| compound | space group | experiment | functional | V/N [Å3/atom] |
|---|---|---|---|---|
| MoW3 | Fm-3m | - | SG4 | 15.7 |
| neodymium ditelluride | P4/nmm | volume = 29.30 Å³/atom (diffraction) | MACE-MPA-0 (machine-learned potential) | 30.7 |
| Sc$_6$Ru$_3$Ir$_2$ | Immm | - | GGA-PBEsol | 17.3 |
| Sr$_3$AlO | Pm$\bar{3}$m | - | OFR2 | 27.1 |
| PbTa2V2O11 | R-3m | - | SevenNet-l3i5 (machine-learned potential) | 15.8 |
| W$_2$NiB$_2$ | Immm | - | MACE-MPA-0 (machine-learned potential) | 10.4 |
| gadolinium tritelluride | Cmcm | - | rVV10 | 31.6 |
| NaLiZnO2 | P3m1 | - | GGA-PBEsol | 10.8 |